{"compound": "ZnSnO2", "space_group": "P4mm", "system": "at 3 GPa", "method": "PBE+D2", "average electron effective mass [m_0]": 0.47}
{"compound": "LaVO3", "space_group": "Pnma", "system": "spins alternating (110) planes", "method": "DFT (PBE)", "maximum atom-resolved spin moment [Bohr magnetons]": 1.484, "relative energy vs. FM start [meV per V atom]": 58.02, "measured": "LaVO3 (Pnma): ordered moment 1.3 μB (for V, roughly, by neutron scattering)"}
{"compound": "O4 Si1 V1", "space_group": "I41md", "method": "DFT (PBEsol)", "net magnetization [μB/atom]": 0.2}
{"compound": "Ca1 O6 Pb1 Sn2", "space_group": "P4mm", "method": "DFT (PBEsol)", "density [g/cm3]": 7.134, "average nearest-neighbour interatomic distance [angstrom]": 2.120, "lattice parameter along the a axis [angstrom]": 4.047, "length of lattice vector c [angstrom]": 8.255, "mean distance between the tin site and the 5 closest atoms [angstrom]": 2.032}
{"compound": "As3 N5", "space_group": "Imm2", "system": "+2.4% isotropic strain within the (100) plane", "method": "DFT (r2SCAN)", "lattice parameter along the a axis [angstrom]": 2.836, "unit-cell edge length b [angstrom]": 14.05, "length of lattice vector c [angstrom]": 4.776, "density [g/cm3]": 5.143, "average nearest-neighbour interatomic distance [angstrom]": 1.818, "smallest first-neighbour distance of arsenic [angstrom]": 1.744}
{"compound": "fct iron platinum", "method": "PET-OMat-S (machine-learned potential)", "V/N [Å3/atom]": 14, "measured": "volume 13.80 Å³/atom (diffraction)"}
{"compound": "V4CN3", "space_group": "Pmmm", "method": "MACE-MPA-0 (machine-learned potential)", "remark": "without LO-TO splitting", "highest phonon wavenumber at q = 0 (without LO–TO splitting) [cm-1]": 593}
{"compound": "antimony trisulfide", "space_group": "P-3m1", "method": "GW (G0W0 from PBE)", "calculated min. direct gap [eV]": 0.561, "measured": "Sb2S3 (Pnma): smallest direct gap 1.72 eV (single crystal, direct, optical absorption)"}
{"compound": "K2As2SnS6", "space_group": "P-3", "method": "hybrid DFT (HSE06)", "calculated E_gap [eV]": 1.8, "measured": "band gap 1.89 eV (powder, diffuse reflectance)"}
{"compound": "Ge3 O8 Zr1", "space_group": "C222", "system": "-2% isotropic strain within the (100) plane", "method": "PET-OMat-S (machine-learned potential)", "V/N [Å3/atom]": 12}
{"compound": "Ga1 N6 Sc5", "space_group": "P-6m2", "method": "DFT (LDA)", "calculated min. direct gap [eV]": 1.497}
{"compound": "Ge1 Si1 Ti1 W1", "space_group": "Pmm2", "method": "DFT (LDA)", "remark": "doubtful: it includes the strain energy of another functional's geometry", "heat of formation [eV/atom]": -0.3}